Computed values

Formula  Symmetry  Theory  E_f [eV per atom]  experimental value
Cr2SeS2  C2/m, monoclinic  DFT (r2SCAN)  -0.92  -
vanadium monoxide (VO)  P3m1, trigonal  r²SCAN+U  -2.02  VO (face-centred cubic, Fm-3m): formation enthalpy = -431.8 kJ/mol (298 K)
CoScO3  Pnma  DFT (PBE)  -2.24  -
La2MnFeSi2  P-4m2, tetragonal  DFT (r2SCAN)  -0.51  -
sodium sulfide (Na2S)  Pmm2, orthorhombic  DFT (r2SCAN)  -1.21  Na2S (Fm-3m): formation enthalpy = -365 kJ/mol (298 K, thermochemical tables)
Rb2Tl8S5  C2/m, monoclinic  r²SCAN+rVV10  -0.57  -
Li3Mn2ZnP3  Imm2, orthorhombic  r²SCAN+rVV10  -0.68  -
PtCdGa  P4/nmm  DFT (r2SCAN)  -0.50  -
AcTh2PS4  Pna21, orthorhombic  r²SCAN+rVV10  -2.22  -
Rb3NaPd2H4  P21/m, monoclinic  DFT (r2SCAN)  -0.26  -
BiCdO2Cl  P21/m  r²SCAN+U  -1.44  -
hexagonal strontium nickelate  P63/mmc, hexagonal  DFT (r2SCAN)  -1.94  -
Re2N  P63/mmc, hexagonal  DFT (r2SCAN)  -0.04  Re2N (phase not stated): formation enthalpy = 4.1 kJ/mol (298 K)
cadmium metatantalate (CdTa2O6)  Cc, monoclinic  DFT (r2SCAN)  -2.72  -
Mn4TaS8  R-3m, rhombohedral  DFT (PBEsol)  -0.65  -
Rb5Co2F12  P-1  r²SCAN+U  -2.60  -
Mg5ZnAs4  C2  r²SCAN+rVV10  -0.61  -
NpGa2  P6/mmm, hexagonal  DFT (r2SCAN)  -0.56  -
silver cyanate (AgOCN)  P21/m, monoclinic  r²SCAN+rVV10  -0.29  formation enthalpy = -95.4 kJ/mol (compiled standard thermodynamic table)
WB2C2  P63/mmc, hexagonal  hybrid DFT (HSE06)  0.26  -
magnesium cobalt sulfide (MgCo2S4)  Fd-3m, cubic  DFT (r2SCAN)  -0.78  -
SrPtGe  Pnma, orthorhombic  DFT (PBE)  -0.79  -
SbAsO4  P21/m  r²SCAN+rVV10  -1.41  -
CsLaS2  P-3m1, trigonal  r²SCAN+rVV10  -2.15  -